AlCu [R-3m] by PBE -> density of states within about 0.2 eV of the Fermi level 0.317 states/eV per atom
orthorhombic ordered TaW0.5Mo1.5(010) surface [Amm2], 6.9 Å thin film by PBE -> mean distance to the nearest neighbour 2.731 Å, distance between the film's outermost nuclei 4.695 Å, shortest distance between two atoms 2.700 Å
orthorhombic ordered Mg0.5Cd0.5ZnGeO4 [Imm2] by MACE-MPA-0 (machine-learned potential) -> volume 11.6 Å³/atom
monoclinic SnSSe [C2/m], free-standing 2D crystal, layer count 2 by PBE+D3(BJ) -> ionization potential 6.07 eV
orthorhombic titanium tantalum silicide (TiTaSi4) [F222], V_Ti (q = 0) center, 36-site supercell, all Δμ = 0 relative to the elemental phases by SevenNet-l3i5 (machine-learned potential) -> formation energy 3.32 eV
monoclinic barium metatitanate [Pm], V_Ti (q = 0) center, 30-site supercell, all Δμ = 0 relative to the elemental phases by PBE -> formation energy 13.96 eV
monoclinic ordered W0.5Mo0.5Si2(100) surface [C2/m], 3.9 Å thin film by LDA -> surface energy 2.68 J/m2
Hg3ZnSe2Te2 [Pm] by LDA -> formation energy -0.22 eV/atom
orthorhombic ordered Sn0.5Ge0.25Si0.25O2 [Pmmm] by PBE (remark: doubtful: it includes the strain energy of another functional's geometry) -> formation energy -1.73 eV/atom
K3ClI2 [C2/m], neutral O interstitial, under +2.4% of biaxial strain in the (11-20) plane (on the ordered crystal's own axes), 24-atom cell by PBEsol -> largest shift of a host atom 0.719 Å
HfTa2Mo2WC6 [Pm] by SCAN -> density of states within about 0.4 eV of the Fermi level 0.372 states/eV per atom
trigonal silver thioaluminate(11-20) surface [P3m1], 8.7 Å thin film by r²SCAN -> ionization potential 6.03 eV
Al4PAs3 [Amm2], neutral As interstitial, 64-atom cell by PBEsol -> computed widest gap near the Fermi level 0.780 eV, computed gap between filled and empty levels 0.000 eV
monoclinic Zr2N2S [C2/m], Cl_S center, 1-in-7 doping, with +2.4% equibiaxial strain parallel to (11-20) by LDA (remark: doubtful: it includes the strain energy of another functional's geometry) -> substitution energy 0.02 eV
Al4AsP3 [P-43m] by PBE+D3(BJ) -> bulk modulus 84 GPa
rhombohedral ordered GeTe0.75Se0.25 [R3m] by PBEsol -> elastic constant C33 49.93 GPa, elastic constant C44 38.16 GPa, highest zone-centre vibration of the computed cell 155.2 cm⁻¹, Poisson's ratio (Hill average) 0.220, longitudinal speed of sound in a polycrystal 3.696 km/s, transverse speed of sound in a polycrystal 2.213 km/s
TiVSnS6 [Cm], sheet, 1 layer by MACE-MPA-0 (machine-learned potential) (remark: doubtful: it includes the strain energy of another functional's geometry) -> formation energy -0.77 eV/atom
Hf6NiSb2 [P-62m] by PBE -> density of states within about 0.4 eV of the Fermi level 0.609 states/eV per atom
orthorhombic ordered Sc0.5In0.5N [Pmn21], In_Sc (q = 0) center, 32-atom supercell by r²SCAN -> mean outward shift of the defect site's first shell of neighbours 0.062 Å, largest shift of a host atom 0.082 Å
orthorhombic vanadium disilicide(001) surface [Fddd], 8.3 Å thin film by PET-OMAD-S (machine-learned potential) -> surface energy 2.18 J/m2
monoclinic arsenious sulfide [C2/m] by PET-MAD-S 1.6+D3(BJ) (machine-learned potential) (remark: doubtful: it relaxed to a cell whose proportions differ from the given one's by over 8%) -> volume 22.4 Å³/atom [experimental value: As2S3 (P21/c): volume 23.14 Å³/atom (diffraction)]
monoclinic tin platinum selenide (SnPtSe4) [P2/m], free-standing 2D crystal, 1 ML by PET-OMat-S (machine-learned potential) (remark: doubtful: it includes the strain energy of another functional's geometry) -> formation energy -0.39 eV/atom
rhombohedral ordered PbSe0.5Te0.5(11-20) surface [R-3m], 8.9 Å thin film by CHGNet 0.3.0 (machine-learned potential) -> surface energy 0.15 J/m2
Al7Te10 [R32], neutral Al vacancy (site 1 of 3), 34-atom cell, Te-rich by PET-MAD-S 1.6 (machine-learned potential) -> formation energy 0.80 eV
monoclinic calcium zirconium cobalt silicide (CaZrCo4Si4) [C2/m], (010) slab, 7.6 Å thin film by PBEsol -> mean distance to the nearest neighbour 2.337 Å, distance between the film's outermost nuclei 6.127 Å, shortest distance between two atoms 2.177 Å
tetragonal CoFe intermetallic [P4/mmm], Fe_Co (q = 0) center, -3.6% biaxial strain in the (001) plane, 32-atom supercell by PBEsol -> mean outward shift of the defect site's first shell of neighbours 0.001 Å, largest shift of a host atom 0.008 Å
tetragonal ordered Si1.5Ge0.5C [I-4m2], N_C center, on 1 of 10 sublattice sites by PBE -> density of states within about 0.4 eV of the Fermi level 0.219 states/eV per atom
tetragonal ordered Sc0.5Al0.5N(110) surface [P4/mmm], 8.7 Å thin film by PBE -> computed band gap 1.42 eV
B4C2TeSe, sheet by PBEsol -> lattice constant a 2.954 Å, mean distance to the nearest neighbour 1.761 Å, height between the outermost atoms 3.296 Å, mean distance from Te to its 3 nearest neighbours 2.315 Å, mean distance from Se to its 3 nearest neighbours 1.989 Å
hexagonal tantalum disilicide by PBEsol -> formation energy -0.58 eV/atom [experimental value: formation enthalpy -27.9 kcal/mol (298 K)]
monoclinic ordered Hf0.5Ti0.5(100) surface [C2], 14.4 Å thin film by PBEsol -> surface energy 2.20 J/m2
triclinic sodium manganese(III) oxide [P-1], V_Mn (q = 0) center, 32-atom supercell by PBEsol+U -> net spin moment of the cell 5 μB, largest spin moment on one atom 3.759 μB